rhombohedral TlIn (space group No. 166)
functional: DFT-PBE
lattice constant a: 3.458 Å
lattice constant c: 16.97 Å
density: 9.048 g/cm³
mean distance to the nearest neighbour: 3.458 Å
shortest distance between two atoms: 3.458 Å

orthorhombic Ca<sub>2</sub>CuO<sub>3</sub> (space group No. 71)
functional: optB88-vdW
density of states within about 0.2 eV of the Fermi level: 0.124 states/eV per atom

(11-20) rhombohedral GaAlO<sub>3</sub> surface (space group No. 161), 9.8 Å film
functional: DFT-PBE
electron affinity: 4.87 eV

In2GaAl2As5 (space group Cm)
functional: PW91
remark: doubtful: it includes the strain energy of another functional's geometry
energy of formation: -0.38 eV/atom

tetragonal MgZnF<sub>4</sub> (space group No. 109)
functional: PET-MAD-S 1.6+D3(BJ) (machine-learned potential)
shear modulus (Hill average): 50.84 GPa
Young's modulus (Hill average): 132.1 GPa
highest zone-centre vibration of the computed cell: 533.2 cm⁻¹
energy of mixing from ZnF2 and MgF2 in the P42/mnm structure: 3.698 meV/atom

tetragonal W<sub>14</sub>TaMo (space group No. 121)
functional: DFT (LDA)
volume: 15.7 Å³/atom

(110) tetragonal ScInN<sub>2</sub> surface (space group No. 123), 6.8 Å film
functional: PET-OMAD-S+D3(BJ) (machine-learned potential)
surface energy: 1.61 J/m2

(110) Heusler Ru<sub>2</sub>FeSn surface, 4.3 Å film
functional: WC
density of states within about 0.2 eV of the Fermi level: 1.422 states/eV per atom
spin polarisation near the Fermi level: 18.47 %
largest spin moment on one atom: 2.537 μB

orthorhombic GeSnSTe (space group No. 38), two-dimensional structure, 1 layer
functional: r2SCAN+rVV10
remark: doubtful
ionization energy: 4.39 eV

rhombohedral Sr<sub>2</sub>Pd<sub>3</sub>Pt (space group No. 166)
functional: AM05
remark: doubtful: it includes the strain energy of another functional's geometry
energy of formation: -0.63 eV/atom

triclinic SnPbGe<sub>2</sub>Se<sub>2</sub>S<sub>2</sub> (space group No. 1)
functional: SevenNet-0 (machine-learned potential)
elastic Debye temperature: 143.0 K

monoclinic CuGaAsCl (space group No. 9)
functional: DFT-PBE
remark: doubtful: the gap is so narrow that the bands may be inverted
mean electron mass: 0.16 m_e

C54 TiSi<sub>2</sub>
functional: MACE-MPA-0 (machine-learned potential)
energy of formation: -0.56 eV/atom
experimental value: formation enthalpy = -160 kJ/mol (mass spectrometry)

HfZrN<sub>2</sub>Cl<sub>2</sub>, neutral N vacancy (V<sub>N</sub>) (next to 3 Hf and 1 Zr) in a sheet, 24-atom cell
functional: DFT-PBEsol
height between the outermost atoms: 6.181 Å
mean outward shift of the defect site's first shell of neighbours: 0.013 Å
largest shift of a host atom: 0.117 Å

WMo4 (space group Fmmm), (010) surface, 8.8 Å film
functional: DFT (LDA)
surface energy: 3.29 J/m2

B1 LiBr, Cl-for-Br substitution (Cl<sub>Br</sub>), 1 in 16
functional: HSE06@PBE
calculated widest gap near the Fermi level: 6.291 eV
calculated gap between filled and empty levels: 6.291 eV
experimental value: undoped LiBr (rock salt, Fm-3m): band gap = 7.6 eV (mostly low-temperature values)

(100) tetragonal HfVSi surface (space group No. 129), 9.1 Å film
functional: DFT-r2SCAN
mean distance to the nearest neighbour: 2.568 Å
distance between the film's outermost nuclei: 7.386 Å
shortest distance between two atoms: 2.488 Å

(11-20) hexagonal ZrSiC<sub>2</sub> surface (space group No. 186), 8.3 Å film
functional: DFT-HSE06
ionization energy: 4.08 eV

(100) rutile-type CoF<sub>2</sub> surface, 11.5 Å film
functional: DFT-PBEsol
work function: 5.66 eV

SrSnP (space group P4/nmm), (100) surface, 8.6 Å film
functional: PET-MAD-S 1.6 (machine-learned potential)
surface energy: 0.75 J/m2

ZrSnS4 (space group P2/m), sheet, 4 layers
functional: PBE+D3(BJ)
remark: doubtful: the gap is so narrow that the bands may be crossed or inverted
calculated band gap: 0.07 eV

monoclinic Ga<sub>3</sub>Al<sub>2</sub>As<sub>5</sub> (space group No. 8)
functional: DFT (LDA)
density: 4.757 g/cm³
mean distance to the nearest neighbour: 2.433 Å
lattice constant a: 13.19 Å
lattice constant b: 3.980 Å
lattice constant c: 9.743 Å
β of the conventional cell: 119.5 °

monoclinic ZrO<sub>2</sub> (space group No. 14)
functional: DFT-PBEsol
calculated smallest direct gap: 3.630 eV
experimental value: smallest direct gap = 5.3 eV (monoclinic, electron energy loss spectroscopy)

(010) orthorhombic PtSi surface, 3.6 Å film
functional: PW91
work function: 4.98 eV
experimental value: PtSi (Pnma): work function = 5.4 eV (approximate mid-value of reported values)